trigonal Bi2NiO6 (P-31m, No. 162) | r²SCAN+U | largest atomic moment: 1.74 μB | magnetisation: 0.00 T | lead of parallel spins over the best other order: -7 meV per magnetic atom
orthorhombic Sc3MgIn (Cmcm, No. 63) | r2SCAN | formation energy: -0.29 eV/atom
trigonal Rh7Ir2 (P-31m, No. 162), (0001) slab | r²SCAN+rVV10 | surface energy: 2.68 J/m2
monoclinic K2BeO2 (P21/c, No. 14) | HSE06 | calculated least direct gap: 4.80 eV
tetragonal Sr4As2O (I4/mmm, No. 139) | r²SCAN's bands fitted to HSE06's (with spin-orbit coupling) | band gap of the bands used, in HSE06 with spin-orbit coupling: 1.75 eV
BaHfSi3O9 (P-6c2) | r2SCAN | volume: 14.2 Å³/atom [experiment: volume 14.20 Å³/atom (diffraction)]
orthorhombic Na2HgPb (Cmcm, No. 63) | r²SCAN+rVV10, with independent particles | film's extinction coefficient k at 248 nm: 1.64 | film's refractive index n at 248 nm: 1.04
monoclinic Tb3As2S (C2/m, No. 12) | r²SCAN+rVV10 | bulk modulus: 91 GPa